Computed values

SnAuY (P6$_{3}$mc), cadmium dopant on a gold site, Cd doping level: 8.33%; DFT (LDA); mean density of states in a window of roughly ±0.4 eV centred on E$_{F}$: 0.272 states/eV per atom
NiTi$_{3}$Si$_{4}$ (Pmc2$_{1}$); DFT-PBEsol; mean density of states in a window of roughly ±0.4 eV centred on E$_{F}$: 0.555 states/eV per atom
OsMnTi$_{2}$ (Fm$\bar{3}$m), cobalt dopant on a manganese site, 1 out of 8; DFT-PBE; mean density of states in a window of roughly ±0.4 eV centred on E$_{F}$: 0.623 states/eV per atom; electron spin polarization in an energy window around E$_{F}$: -30.37 %; largest local spin magnetic moment μ$_{spin}$: 0.651 μ_B
lautite (CuAsS) (Pnma), silver dopant on a copper site, 1 out of 8; DFT-PBE; mean density of states in a window of roughly ±0.4 eV centred on E$_{F}$: 0.108 states/eV per atom
L10 FeNi (P4/mmm); DFT-PBE; mean density of states in a window of roughly ±0.4 eV centred on E$_{F}$: 0.721 states/eV per atom; electron spin polarization in an energy window around E$_{F}$: -38.89 %; largest local spin magnetic moment μ$_{spin}$: 2.644 μ_B; vs expt.: FeNi (alloy, Fm-3m): ordered moment 2.6 μB (for Fe, neutron diffuse scattering)
ZrHfN$_{2}$ (P$\bar{3}$m1), neutral missing nitrogen atom (next to 3 Hf and 3 Zr), periodic cell with 32 atoms; DFT (LDA); mean density of states in a window of roughly ±0.4 eV centred on E$_{F}$: 0.296 states/eV per atom
Hf4CN2 (I-4m2); DFT (r2SCAN); mean density of states in a window of roughly ±0.4 eV centred on E$_{F}$: 0.471 states/eV per atom
Ru$_{2}$GdSi$_{2}$ (I4/mmm), gold dopant on a ruthenium site, Au doping level: 25%; LDA (VWN); mean density of states in a window of roughly ±0.4 eV centred on E$_{F}$: 0.625 states/eV per atom; electron spin polarization in an energy window around E$_{F}$: -19.12 %; net μ$_{spin}$ per cell: 14 μ_B; largest local spin magnetic moment μ$_{spin}$: 6.919 μ_B